DFT results

DFT-PBEsol gives a neutral Ra vacancy in Ra2MgMoO6 [Fm-3m] (30-atom cell) a net μ_spin per cell of 1.996 μ_B and a largest local spin magnetic moment μ_spin of 0.316 μ_B.
optB86b-vdW gives a two-dimensional crystal of Sn2VS6 [R-3] (2L) a theoretical energy gap of 0.0 eV.
DFT-HSE06 predicts that UV2O6 [P-31m] (remark: doubtful) has an average DOS within approximately ±0.2 eV of the Fermi level of 0.395 states/eV per atom and a spin polarisation of the electronic states near the Fermi level of 100 %.
r²SCAN+SOC gives a substitutional Pb impurity at the Ta site in PdTa [P4/nmm] (1 of 16 replaced) an average DOS within approximately ±0.4 eV of the Fermi level of 0.496 states/eV per atom.
r²SCAN+SOC predicts that a (100)-oriented surface of ZnPtRhTi [I-4m2] (thickness t = 8.0 Å) has a γ_surf of 2.3 J/m^2.
DFT-HSE06 gives a substitutional Mn impurity at the Ru site in Ru2MgGe2 [I4/mmm] (1 of 10 replaced) an average DOS within approximately ±0.4 eV of the Fermi level of 0.306 states/eV per atom, a spin polarisation of the electronic states near the Fermi level of -3.31 %, a net μ_spin per cell of 3.545 μ_B and a largest local spin magnetic moment μ_spin of 3.979 μ_B.
DFT-PBEsol predicts that P substituting for Se (5-fold site) in SrLuCuSe3 [Cmcm] (1 in 18) has an energy of substitution of 2.0 eV.
DFT-r2SCAN gives a substitutional Sn impurity at the Mg site in TiMg [P4/nmm] (1 of 18 replaced) a length of lattice vector a of 2.892 angstrom, a lattice parameter c of 9.282 angstrom, a mean dopant-site bond length (CN = 12) of 3.096 angstrom and a per-atom volume change ΔV/V0 of -0.258 %.
HSE03 gives Zr2SeS3 [Pm] a theoretical energy gap of 1.2 eV.
DFT-r2SCAN gives a neutral C interstitial in YbCd2Sb2 [P-3m1] (30-atom cell) a maximum atomic displacement in the host lattice of 0.203 angstrom.
DFT-HSE06 predicts that the (11-20) surface of Pd2CuAl3 [P-3m1] (8.5 Å film) has an average DOS within approximately ±0.2 eV of the Fermi level of 0.267 states/eV per atom.
DFT-PBEsol gives AuK2Cs3As2 [R-3m] (remark: doubtful) a harmonic mean of the directional hole effective masses of 1.006 m0.
TM predicts that a substitutional Cr impurity at the Mg site in bridgmanite (MgSiO3) (1 of 8 replaced) (remark: doubtful: it includes the strain energy of another functional's geometry) has an energy of substitution of 4.0 eV.
SevenNet-0 (machine-learned potential) gives MgMnNi2N [P4/mmm] an average volume per atom of 11 Å³ per atom.
DFT-PBEsol predicts that a neutral vacancy on the W sublattice in Mo3WNb2 [Cmmm] (cell size N_atoms = 36) has an average DOS within approximately ±0.4 eV of the Fermi level of 0.662 states/eV per atom.
When OsFeCa2O6 (P21/c) is measured, a = 5.393, b = 5.508 Å (on the paper's own axes). DFT-r2SCAN predicts that double perovskite OsFeCa2O6 has a length of lattice vector a of 5.391 angstrom, a unit-cell edge length b of 5.531 angstrom and a lattice parameter c of 9.382 angstrom.
rVV10 gives a two-dimensional crystal of ZrHfS2Te2 [C2/m] (2L) a cleavage energy of 0.4 J/m^2.
In the lab, undoped HgO (Pnma) shows a band gap of 2.2 eV (at an unstated temperature). HISS+SOC predicts that a neutral vacancy on the O sublattice in HgO [C2/c] (cell size N_atoms = 36) has a theoretical width of the largest electronic gap close to EF of 3.019 eV and a theoretical HOMO-LUMO gap of 3.019 eV.
DFT-PBEsol predicts that a (010) film of AgCo2NiF8 (about 10 Å thick (on the ordered crystal's own axes), with Br for the outermost F) has an average DOS within approximately ±0.2 eV of the Fermi level of 0.802 states/eV per atom, a spin polarisation of the electronic states near the Fermi level of -86.09 % and a largest local spin magnetic moment μ_spin of 2.804 μ_B.
DFT-PBEsol predicts that MgZnBiSbN4 [Pc] has an E_mix (ref. Mg2BiSbN4 and Zn2BiSbN4, both Pmn21) of 2.559 meV/atom.
MACE-MPA-0 (machine-learned potential) gives Ti6InSb2 [P-62m] (remark: without LO-TO splitting) a highest Γ-point phonon frequency of 267 cm^-1.
DFT-r2SCAN gives a (100) slab of Al2Ir2La (~8 Å thick, indexed on the ordered crystal's axes, outermost Al replaced by Cd) an average DOS within approximately ±0.2 eV of the Fermi level of 0.455 states/eV per atom.
rMS-RPBEl predicts that the (110) surface of TiCrMnAl [F-43m] (4.2 Å film) (remark: doubtful) has an average DOS within approximately ±0.2 eV of the Fermi level of 0.696 states/eV per atom, a spin polarisation of the electronic states near the Fermi level of -17.71 % and a largest local spin magnetic moment μ_spin of 3.298 μ_B.
DFT-HSE06 predicts that a (11-20)-oriented surface of Al6AgNiPt2 [P3m1] (thickness t = 4.2 Å) (remark: doubtful) has an average DOS within approximately ±0.2 eV of the Fermi level of 0.316 states/eV per atom.
DFT (LDA) predicts that AlCs2HF4 [P4/mmm] has an isotropic shear modulus μ (Hill approximation) of 21.19 GPa, an E_Hill of 53.31 GPa, a second-order elastic constant C11 of 63.51 GPa, a second-order elastic constant C12 of 9.61 GPa, a second-order elastic constant C13 of 28.61 GPa and a second-order elastic constant C33 of 80.07 GPa.
DFT-HSE06 predicts that a (11-20)-oriented surface of Ag2Ba [P6/mmm] (thickness t = 14.4 Å) has an average DOS within approximately ±0.2 eV of the Fermi level of 0.298 states/eV per atom.
rev-vdW-DF2 predicts that a neutral vacancy on the S sublattice (site 3 of 3) in Hf4S3Se3Te2 [P1] (cell size N_atoms = 24) has an average DOS within approximately ±0.4 eV of the Fermi level of 0.332 states/eV per atom.
DFT-r2SCAN predicts that a (11-20) slab of La2CaP (with a thickness of about 8 Å, orientation given in the ordered crystal's own axes) has a theoretical energy gap of 0.0 eV.
In experiments on undoped GaCuSe2 (chalcopyrite, I-42d), the band gap is 1.67 eV (direct). DD-PBE0 predicts that a substitutional Fe impurity at the Ga site in chalcopyrite GaCuSe2 [I-42d] (1 of 8 replaced) has a theoretical width of the largest electronic gap close to EF of 0.583 eV, a theoretical HOMO-LUMO gap of 0.583 eV, a net μ_spin per cell of 4.999 μ_B and a largest local spin magnetic moment μ_spin of 3.582 μ_B.
DFT-HSE06 predicts that a (010)-oriented surface of CaHOAt [C2/m] (thickness t = 8.3 Å) has a film thickness measured between the outermost atomic centers of 7.094 angstrom and a shortest nearest-neighbor distance of 0.958 angstrom.
HSEsol gives a (001) slab of CdCa2O3 (~10 Å slab cut parallel to {110} of the cubic parent structure, with Sr occupying the outermost Ca sites) an E_vac − E_CBM of 1.1 eV.
DFT-HSE06 gives a substitutional Zn impurity at the Pt site (site 3 of 4) in AlPt9Nb2 [P4/mmm] (1 of 18 replaced) an energy of substitution of 1.3 eV.